Relaxed structures from a DFT study of As on N's site in Si2CN4 (Aea2)

They can include metastable forms and reference structures, such as a clean host or a free molecule. Learned potentials proposed many of the starting structures, and made any amorphous part.

A periodic cell (AsC12N47Si24, charge -4), relaxed in r2SCAN with forces of up to 0.28 eV/Å left:
84
Lattice="10.9346 0 0 5.4673 -6.963 -7.2743 5.4673 6.963 -7.2743" pbc="T T T"
C 16.525 -0.076 -14.358
N 14.341 1.101 -12.619
C 14.13 -0.042 -12.276
N 13.904 -1.169 -11.899
N 18.884 1.224 -11.863
C 19.019 0.028 -11.835
N 19.117 -1.18 -11.745
As 11.373 1.551 -11.514
N 10.236 -3.03 -11.348
Si 13.26 -4.295 -9.77
Si 14.144 4.205 -9.77
Si 7.654 -4.177 -9.664
Si 15.849 -2.797 -9.701
Si 16.906 2.881 -9.697
Si 8.795 4.108 -9.685
Si 10.461 -2.854 -9.649
C 16.363 0.042 -9.476
N 16.601 1.224 -9.476
Si 11.47 2.511 -9.486
N 16.131 -1.138 -9.418
N 10.792 -1.257 -9.209
N 11.679 -3.894 -8.976
N 14.346 -3.182 -8.957
N 17.114 -3.671 -8.933
N 8.925 -3.241 -8.95
C 10.988 -0.106 -8.896
N 7.495 3.216 -8.934
N 12.959 3.227 -8.878
N 10.241 3.623 -8.884
N 15.661 3.772 -8.925
N 11.16 1.041 -8.525
N 5.463 -5.67 -7.253
Si 11.504 -4.178 -7.28
Si 8.743 -2.852 -7.282
Si 14.173 -2.755 -7.303
Si 7.634 2.84 -7.26
Si 15.825 4.223 -7.282
C 16.297 -6.865 -7.183
Si 5.94 -4.024 -7.245
N 13.614 -1.14 -7.231
Si 13.157 2.847 -7.209
Si 10.439 4.049 -7.233
N 11.291 -5.857 -7.072
N 8.362 -1.196 -7.095
C 8.142 -0.01 -7.068
C 13.663 0.056 -7.098
N 16.202 5.858 -7.068
N 7.898 1.174 -7.017
N 13.727 1.259 -6.954
N 10.829 5.699 -7.03
N 7.508 -3.8 -6.569
N 15.691 -2.998 -6.553
N 12.99 -3.747 -6.513
N 10.251 -3.221 -6.523
N 6.133 3.282 -6.521
N 8.899 3.741 -6.507
N 14.332 3.882 -6.467
N 11.628 3.089 -6.43
Si 7.841 -4.482 -4.986
N 4.49 -0.746 -4.984
Si 13.138 -4.054 -4.826
Si 10.324 -2.761 -4.811
Si 5.022 -2.489 -4.804
C 5.022 0.31 -4.782
Si 5.98 2.945 -4.833
Si 8.759 4.149 -4.838
Si 14.135 4.176 -4.778
Si 11.389 2.618 -4.743
N 10.537 -1.151 -4.54
N 5.606 1.35 -4.499
N 10.854 1.138 -4.308
N 11.607 -3.714 -4.088
N 8.845 -3.4 -4.097
N 3.41 -3.121 -4.082
N 12.981 3.083 -4.073
N 7.485 3.286 -4.104
N 10.28 3.844 -4.104
C 10.225 0.009 -4.016
C 8.967 0.027 -2.921
N 8.5 1.208 -2.594
N 8.508 -1.111 -2.441
C 2.775 -0.032 -2.096
N 2.485 1.142 -2.069
N 3.077 -1.2 -2.034

A periodic cell (AsC12N47Si24, charge -3, atomic moments summing to 0.5 μB), relaxed in r2SCAN:
84
Lattice="10.9346 0 0 5.4673 -6.963 -7.2743 5.4673 6.963 -7.2743" pbc="T T T"
C 10.869 0.08 -14.444
C 16.496 -0.061 -14.331
N 14.283 1.093 -12.566
C 14.064 -0.052 -12.233
N 13.833 -1.18 -11.866
N 18.874 1.218 -11.86
C 19.026 0.022 -11.827
N 19.156 -1.18 -11.729
As 11.284 1.842 -11.567
Si 13.254 -4.293 -9.765
Si 14.152 4.224 -9.765
Si 7.652 -4.165 -9.686
Si 10.462 -2.87 -9.67
Si 15.836 -2.78 -9.717
Si 16.895 2.888 -9.697
Si 8.77 4.125 -9.673
C 16.357 0.053 -9.472
N 16.585 1.236 -9.463
N 16.13 -1.129 -9.421
Si 11.469 2.554 -9.439
N 10.817 -1.254 -9.295
N 11.672 -3.898 -8.976
N 17.106 -3.663 -8.96
N 8.923 -3.229 -8.965
N 14.331 -3.159 -8.966
C 11.023 -0.11 -8.973
N 7.485 3.224 -8.934
N 12.969 3.23 -8.876
N 10.235 3.656 -8.881
N 15.66 3.789 -8.926
N 11.219 1.033 -8.601
Si 11.489 -4.174 -7.281
Si 5.954 -4.042 -7.295
Si 8.748 -2.832 -7.301
Si 14.154 -2.756 -7.314
Si 7.625 2.842 -7.262
Si 15.825 4.216 -7.277
N 5.512 -5.687 -7.239
N 13.654 -1.134 -7.153
Si 13.156 2.855 -7.2
Si 10.422 4.072 -7.216
N 8.373 -1.184 -7.106
C 8.159 0.003 -7.081
N 11.252 -5.841 -7.044
C 13.684 0.067 -7.047
N 7.924 1.186 -7.028
N 10.806 5.714 -7.001
N 5.306 5.843 -7.046
N 13.733 1.272 -6.917
N 7.506 -3.78 -6.585
N 15.681 -3.046 -6.578
N 12.98 -3.749 -6.517
N 10.244 -3.208 -6.527
N 6.116 3.247 -6.525
N 8.878 3.76 -6.508
N 14.324 3.899 -6.473
N 11.613 3.089 -6.443
Si 7.87 -4.445 -5.012
Si 4.935 -2.702 -4.852
N 4.771 -0.944 -4.861
Si 13.1 -4.077 -4.832
Si 10.324 -2.736 -4.817
Si 5.979 2.898 -4.841
Si 8.735 4.144 -4.835
Si 14.137 4.17 -4.784
C 5.21 0.165 -4.713
Si 11.375 2.627 -4.749
N 10.542 -1.135 -4.527
N 5.638 1.287 -4.515
N 10.843 1.152 -4.299
N 11.59 -3.709 -4.09
N 8.839 -3.373 -4.103
N 3.381 -3.138 -4.078
N 12.969 3.093 -4.091
N 7.475 3.26 -4.107
N 4.763 3.875 -4.086
N 10.267 3.863 -4.12
C 10.223 0.023 -4.004
C 8.964 0.038 -2.914
N 8.512 1.218 -2.572
N 8.479 -1.099 -2.451
N 3.06 -1.186 -2.059
C 2.764 -0.016 -2.112
N 2.484 1.158 -2.081
